1. cubic SnSe (tin selenide) in No. 216: LDA (remark: doubtful: it includes the strain energy of another functional's geometry) relative energy E_rel (reference: Cmcm structure) 353.9 meV atom⁻¹
2. triclinic C12H12N2Se2 in No. 2, P = 3 GPa: r2SCAN+rVV10 mean atomic volume 9.0 A^3/atom
3. rhombohedral CsRb3Gd4Te8 (cesium rubidium gadolinium telluride) in No. 166: HSE (remark: without LO-TO splitting) highest Γ-point phonon frequency 145 cm^-1
4. SrMgZnSi2 in I-4m2: r²SCAN a-axis lattice constant 4.387 Å, lattice parameter c 10.72 Å, ρ 3.759 g/cm³, mean NN distance 2.686 Å
5. monoclinic Cd5HgS3Te3 in No. 8, (001) in-plane biaxial strain of +0.8%: GGA-PBEsol strain-induced change in total energy 0.592 meV atom⁻¹, mean in-plane stress (negative in compression) 0.488 GPa
6. PbS in Cmcm, at 8 GPa: rev-vdW-DF2 me* 0.14 m₀ [measured: PbS (Fm-3m): electron mass = 0.16 m_e (300 K, n-type, 1-17e17 cm-3, apparent Faraday mass assuming spherical energy surfaces, Faraday rotation)]
7. Y4Zn4AlPb in P4/m, -2.4% biaxial strain in the (100) plane: MVS density of states within about 0.2 eV of the Fermi energy 0.477 states/eV per atom
8. Nb2Sn in P63/mmc: HSE calculated VBM–CBM gap 0.00 eV
9. orthorhombic CTe2 (carbon ditelluride) in No. 62: rVV10 me* 0.74 m₀
10. rhombohedral ZnInAsSe in No. 160: r²SCAN median energy of optical excitations 4.451 eV
11. cubic Cu-Ga compound Cu3Ga in No. 225: MACE-MPA-0 (machine-learned potential) second-order elastic constant C11 117.9 GPa, second-order elastic constant C12 126.6 GPa, second-order elastic constant C44 83.84 GPa
12. Mn2Zr2CSi2 in I4/mmm: HSE density of states within about 0.2 eV of the Fermi energy 0.325 states/eV per atom, spin polarization near EF -34.84 %, max. atomic spin moment ms 3.440 μ_B
13. L21 NbCo2Al: HSE density of states within about 0.2 eV of the Fermi energy 0.211 states/eV per atom, spin polarization near EF 22.95 %, max. atomic spin moment ms 1.396 μ_B [measured: ordered moment = 0.67 μB (for Co)]
14. BaCaMg4As4 in Cmmm: HSE mean atomic volume 24.5 A^3/atom
15. monoclinic Hf2Sn3Se10 (hafnium tin selenide) in No. 12, (001) in-plane biaxial strain of +0.75%: r2SCAN+D3(BJ) mean atomic volume 26.4 A^3/atom
16. cubic MoCl3 (molybdenum trichloride) in No. 221: LDA density of states within about 0.2 eV of the Fermi energy 1.034 states/eV per atom, ⟨vF⟩ 4.339 10⁵ m/s
17. orthorhombic Cu-Co-Sn compound CuCo2Sn2 in No. 51: mBEEF (remark: doubtful: the run may have ended in a false, metastable or unconverged electronic or spin state) net magnetic moment μ 0.39 μ_B/atom
18. Bi2O3 in P-421c: PET-OMat-S+D3(BJ) (machine-learned potential) isotropic shear modulus μ (Hill approximation) 31.71 GPa, VRH-averaged elastic modulus E 69.70 GPa, second-order elastic constant C11 65.86 GPa, second-order elastic constant C12 6.47 GPa, second-order elastic constant C13 8.11 GPa, second-order elastic constant C33 85.94 GPa [measured: Bi2O3 (β (tetragonal)): Young's modulus = 90 GPa (490 nm film on fused quartz, (021) oriented, nanoindentation)]
19. tetragonal TiNi6Si (titanium nickel silicide) in No. 123: BLYP formation enthalpy -0.38 eV atom⁻¹
20. tetragonal Ga4P3Bi in No. 121: B3LYP calculated Eg^dir 1.506 eV, median energy of optical excitations 4.677 eV
21. CoNi3Cu4 in Cmm2: r²SCAN bulk modulus B0 179 GPa
22. SiBr3 in R-3: PET-OMat-S+D3(BJ) (machine-learned potential) isotropic shear modulus μ (Hill approximation) 4.20 GPa, VRH-averaged elastic modulus E 10.56 GPa, second-order elastic constant C11 16.06 GPa, second-order elastic constant C12 5.01 GPa, second-order elastic constant C13 1.28 GPa, second-order elastic constant C33 18.15 GPa
23. tetragonal Ir-Cu-Al compound Ir3CuAl4 in No. 139, ordered, space group I4/mmm, 42% unlike pairs: LDA (remark: doubtful: it includes the strain energy of another functional's geometry) formation enthalpy -0.82 eV atom⁻¹
24. trigonal Co-Pd compound Co5Pd in No. 164, constrained to the Ir5Pd lattice: WC density of states within about 0.2 eV of the Fermi energy 1.374 states/eV per atom, spin polarization near EF -74.59 %, max. atomic spin moment ms 1.979 μ_B